Calculated properties

We ran r2SCAN+rVV10 on IrSb2O5 (Pc) and found that its density is 8.62 g/cm^3, its energy above the convex hull of competing phases is 94 meV per atom, its cohesive energy per atom is 4.70 eV/atom and its density of states at the Fermi energy is 0.21 per eV per atom.
When cubic Sn7GaAg (P-43m, #215) is calculated with r2SCAN+rVV10, the V/N is 30.5 Å3/atom.
We ran DFT (r2SCAN) on tetragonal Ta2CrMnN2 (P4mm, #99) and found that its V/N is 11.5 Å3/atom.
We ran r2SCAN+rVV10 on monoclinic ScSe2 (C2/m, #12) and found that its calculated electronic band gap is 0.35 eV.
When a (0001)-oriented trigonal BiSnCdSr2Na surface (P3m1, #156) is calculated with r2SCAN+rVV10 (remark: may be polar), the surface energy σ is 0.71 J/m².
We ran DFT (r2SCAN) on SmScRu2Si2 (P4/nmm) and found that its E_form is -0.85 eV/atom.
When a (110)-oriented cubic IrMn22B6 surface (Fm-3m, #225) is calculated with DFT (r2SCAN), the surface energy σ is 2.23 J/m².
We ran DFT (r2SCAN) on TiCrC2 (P63/mmc) and found that its largest site-resolved magnetic moment is 0.62 μB, its magnetic polarization J is 0.00 T, its abs((N_↑ − N_↓)/(N_↑ + N_↓)) at E_F is 0.00 % and its E(lowest non-FM order) − E(FM) is -5 meV per magnetic atom.
When orthorhombic Mg2PN3 (Cmc2_1, #36) is calculated with DFT (r2SCAN), the shear modulus G is 94 GPa and the Young's modulus is 237 GPa.
When Mg7Sc5Ti6S24 (P-3m1) (double counting: fixed, bands: r2scan, kelvin: 300) is calculated with r2SCAN+DMFT at 300 K with a fixed double counting, the spectral weight on magnetic ions normalised to the total at the poorer edge of the DMFT energy gap, assigned 0 if there is no gap or a broad band sets it is 0.00 %.
When monoclinic Hf3O5 (P2_1/c, #14) is calculated with DFT (r2SCAN), the E_form is -3.48 eV/atom.
We ran DFT (r2SCAN) on a (001)-oriented tetragonal Tl3Mn4As4 surface (I4/mmm, #139) and found that its work function Φ is 3.48 eV.
We ran DFT (r2SCAN) on Sc(BrO3)(SeO4) (P3) and found that its magnetic moment is 0.00 μ_B/atom.
When orthorhombic InGeSi (Cmcm, #63) is calculated with PET-MAD, harmonic, on a structure that the potential relaxed and DFT didn't, the wavenumber of the lowest-lying q = 0 optical phonon computed with an ML potential (negative for an unstable mode) is 1 1/cm, the MLIP highest zone-center phonon frequency without the non-analytical correction is 500 1/cm, the minimum phonon frequency over cell-doubling q-points with a machine-learned interatomic potential (negative values denote imaginary frequencies) is -8 1/cm, the most negative phonon frequency (MLIP, 0 if no imaginary modes) is -8 1/cm and the MLIP maximum phonon frequency is 500 1/cm.
When In2TeSe4 (P-1) is calculated with r2SCAN+rVV10, the V/N is 27.6 Å3/atom.
When AgMg2F6 (C2/m) is calculated with DFT (r2SCAN), the E_form is -2.94 eV/atom.
When cubic PuRb2Cl6 (Fm-3m, #225) is calculated with HSEsol, the calculated electronic band gap is 3.18 eV.
In experiments on NbO5P (P4/n), the volume is 11.97 Å³/atom (diffraction). We ran DFT (r2SCAN) on tetragonal NbO5P (I-4m2, #119) and found that its V/N is 11.7 Å3/atom.
We ran DFT (r2SCAN) on a (111)-oriented orthorhombic Nb5B2N2 surface (Cmmm, #65) and found that its work function Φ is 3.57 eV.
We ran DFT (r2SCAN) on a (010)-oriented monoclinic Ta7Cr3O19 surface (Pm, #6) and found that its VBM depth below vacuum is 6.51 eV.
When tetragonal MnTa2Mg (P4/nmm, #129) is calculated with DFT (r2SCAN) (remark: the magnetic order is undecided), the largest site-resolved magnetic moment is 3.29 μB, the abs((N_↑ − N_↓)/(N_↑ + N_↓)) at E_F is 0.00 % and the E(lowest non-FM order) − E(FM) is -1 meV per magnetic atom.
We ran DFT (r2SCAN) on orthorhombic HfAl2CaO6 (Pnnm, #58) and found that its E_form is -3.40 eV/atom.
When tetragonal Zr2PNO5F6 (I4_1md, #109) is calculated with DFT (r2SCAN), the magnetic moment is 0.00 μ_B/atom.
When hexagonal GeN (P6_3/mmc, #194) (NSP calculation) is calculated with DFT (r2SCAN), the V/N is 13.6 Å3/atom.
When rhombohedral AlIn3O6 (R-3, #148) (NSP calculation) is calculated with r2SCAN+U, the density is 6.56 g/cm^3.
When monoclinic AlHg3CuO5 (P2_1/c, #14) is calculated with r2SCAN+rVV10, the density is 9.80 g/cm^3, the energy above the convex hull of competing phases is 80 meV per atom, the cohesive energy per atom is 3.58 eV/atom and the density of states at the Fermi energy is 0.10 per eV per atom.
We ran r2SCAN+rVV10 on orthorhombic RhP (Pbca, #61) and found that its density is 7.54 g/cm^3, its cohesive energy per atom is 5.29 eV/atom and its density of states at the Fermi energy is 0.275 per eV per atom.
We ran DFT (PBEsol) on rhombohedral Mn7Nb4Zr2 (R-3m, #166) and found that its shear modulus G is 58 GPa and its Young's modulus is 159 GPa.
When Y2Zn2O5 (Pca21) is calculated with DFT (r2SCAN), the density is 5.41 g/cm^3, the energy above the convex hull of competing phases is 77 meV per atom and the cohesive energy per atom is 5.62 eV/atom.
When triclinic Au2Bi2YEuCeCaO12 (P1, #1) is calculated with DFT (r2SCAN), the bulk modulus K is 101 GPa.
When monoclinic WNi2O6 (C2/c, #15) is calculated with r2SCAN+U, the density is 6.17 g/cm^3, the energy above the convex hull of competing phases is 256 meV per atom and the density of states at the Fermi energy is 0.13 per eV per atom.
When orthorhombic Tc4MnCu2NaO12 (Immm, #71) is calculated with r2SCAN+U+rVV10, the largest site-resolved magnetic moment is 3.44 μB, the magnetic polarization J is 0.00 T and the E(lowest non-FM order) − E(FM) is -207 meV per magnetic atom.